Computed values

Within SevenNet-0 (machine-learned potential), TiW3 (space group P2/m, #10) is found to have a volume of 16.1 Å³/atom. CdZn5O6 (space group P3m1) was studied in SevenNet-l3i5 (machine-learned potential), where its volume equals 13.1 Å³/atom. CdTeMoO6 (space group P-421m, #113) (ε_biax = +2.4% in the (001) plane) was studied in rev-vdW-DF2, where its volume equals 14.6 Å³/atom. In experiments on unstrained CdTeMoO6 (P-421m), the volume is 14.05 Å³/atom (diffraction). Ti2CN (space group P4/mmm) was studied in DFT-PBEsol, where its volume equals 9.6 Å³/atom. Within DFT-PBEsol, ordered Mg0.5Cd0.5Te (space group P3m1, #156) is found to have a volume of 33.8 Å³/atom. Within MACE-MPA-0 (machine-learned potential), Rb4VS4 (space group P-43m, #215) (ε_biax = -2% in the (110) plane) is found to have a volume of 31.9 Å³/atom. Ga4Al2P5As (space group Pmm2) was studied in GFN1-xTB (tight binding), where its volume equals 22.2 Å³/atom. ZrPtSi (space group Pnma, #62) was studied in vdW-DF-cx, where its volume equals 16.3 Å³/atom. When it is measured, the volume is 16.17 Å³/atom (295 K, diffraction). Within DFT (r2SCAN), ordered Hg0.25Cd0.75S0.5Se0.5 (space group P3m1, #156) (ε_biax = +2% in the (0001) plane) is found to have a volume of 27.9 Å³/atom. Mg3Lu (space group Pm-3m, #221) was studied in PBE+U, where its volume equals 24.5 Å³/atom. Cs2CdPbBr6 (space group Fm-3m) (-1% biaxial strain in the (001) plane) was studied in PET-OMat-S (machine-learned potential), where its volume equals 38.6 Å³/atom. CoCaCr4O8 (space group F-43m, #216) was studied in rigid-ion Morse (force field) (remark: not the ground state), where its volume equals 11.4 Å³/atom. Within DFT-PBE, K4P3Cl3 (space group Cm, #8) is found to have a volume of 41.4 Å³/atom. ordered HgS0.25Se0.25Te0.5 (space group Cm, #8) was studied in Stillinger-Weber (force field), where its volume equals 29.9 Å³/atom. Within DFT-PBEsol, ordered In0.75Ga0.25As (space group R3m, #160) is found to have a volume of 26.9 Å³/atom. ordered Ge0.25Sn0.75O2 (space group Pmmm, #47) was studied in DFT-PBEsol, where its volume equals 10.5 Å³/atom.